Calculations on germanium at the platinum position in fluorite-type PtSn<sub>2</sub> (1-in-8 replacement) with PET-MAD-S 1.6 (machine-learned potential) yield a substitution energy of 2.50 eV.
Calculations on NiSeS5F2 in P1 with rev-vdW-DF2 yield an electron effective mass of 1.20 m_e.
Calculations on Ga4 Pt1 Y1 in Cmcm, #63 with DFT-PBEsol yield a bulk modulus of 102 GPa.
Calculations on a freestanding sheet of Si1 Te1 in C2, #5 (1-layer slab) with r2SCAN+D3(BJ) yield a cleavage energy of 0.25 J/m2.
With BEEF-vdW, we obtain for V substituting for Nb (site 1 of 2) in Nb5MoSn2 in P-4m2 (10% V) a density of states within about 0.4 eV of the Fermi level of 1.074 states/eV per atom.
With DFT-HSE06, we obtain for the (010) surface of Al2 Ga2 N1 P3 in Cm, #8 (5.5 Å thick layer) a calculated smallest direct gap of 1.336 eV.
With HSE03, we obtain for a freestanding sheet of Bi1 Cu1 Zn1 in Cmcm, #63 (1-layer slab) a density of states within about 0.2 eV of the Fermi level of 0.212 states/eV per atom.
Calculations on the (100) surface of Cd1 Mg1 O4 Zn2 in I-4m2, #119 (11.1 Å thick layer) with HSEsol yield a calculated smallest direct gap of 2.472 eV.
Calculations on YIrZn in Cmcm with r2SCAN+SOC yield a density of states within about 0.4 eV of the Fermi level of 0.466 states/eV per atom.
With N12-SX, we obtain for the (001) surface of Ba2 N2 Ni1 in I4/mmm, #139 (18.9 Å thick layer) a largest spin moment on one atom of 1.124 μB.
With HSEsol, we obtain for the (11-20) surface of Cd1 Cl6 Sb1 Tl1 in P312, #149 (3.4 Å thick layer) a calculated band gap of 3.13 eV.
Measurements on TiAu2 (I4/mmm) find a volume of 16.74 Å³/atom (diffraction). With DFT-PBEsol, we obtain for TiAu2 in I4/mmm a volume of 16.4 Å³/atom.
Calculations on neutral silver on the manganese site in Ag1 In1 Mn1 Te3 in P1, #1 (36 atoms/cell) with DFT-r2SCAN (remark: doubtful: the moment doesn't fit the electron count, so bands are partly filled on this k-mesh) yield a net spin moment of the cell of 4.334 μB and a largest spin moment on one atom of 4.468 μB.
With r2SCAN+D3(BJ), we obtain for the (001) surface of CdGa2GeO6 in C2/c (10.5 Å film) (remark: doubtful: it includes the strain energy of another functional's geometry) a surface energy of 1.21 J/m2.
Calculations on the (110) surface of PtPdZn4 in C2/m (13.4 Å film) with DFT-PBEsol yield a surface energy of 1.42 J/m2.
Calculations on the (100) surface of α-Sr2VO4 in I4/mmm (9.4 Å film) with DFT-r2SCAN yield a magnetic moment of 0.14 μB/atom.
With DFT-PBEsol, we obtain for the (100) surface of MgCu2SiS4 in I-42m (5.4 Å film) a surface energy of 0.97 J/m2.
With PBE0-1/3, we obtain for a neutral selenium-site vacancy (site 1 of 4) in Mg2 Pb1 Se4 Sn1 in Pmm2, #25 (32 atoms/cell) a calculated widest gap near the Fermi level of 1.630 eV and a calculated gap between filled and empty levels of 1.630 eV.
Calculations on Nb1 Ta3 W4 in Pmmm, #47 with DFT-r2SCAN yield a formation energy of -0.08 eV/atom.
Calculations on the (111) surface of Ga3 Y1 in Pm-3m, #221 (7.3 Å thick layer) with DFT-PBEsol yield a surface energy of 1.12 J/m2.
Calculations on the (010) surface of In5P4Sb in Cm (4.2 Å film) with DFT-PBEsol yield a surface energy of 0.50 J/m2.
With DFT-r2SCAN, we obtain for Bi3 Li4 Sb1 Sr4 in I4mm, #107 a transverse speed of sound in a polycrystal of 2.107 km/s and an elastic Debye temperature of 225.5 K.
Calculations on germanium at the boron position in B1 Ca3 O3 Sb1 in P6<sub>3</sub>/mmc, #194 (1-in-6 replacement) with DFT-PBEsol yield a net spin moment of the cell of 1 μB and a largest spin moment on one atom of 0.097 μB.
With HSE06+D3(BJ), we obtain for chlorine at the sulfur position (site 3 of 4) in Re1 S4 Ta1 in P-1, #2 (1-in-24 replacement) a density of states within about 0.4 eV of the Fermi level of 0.119 states/eV per atom.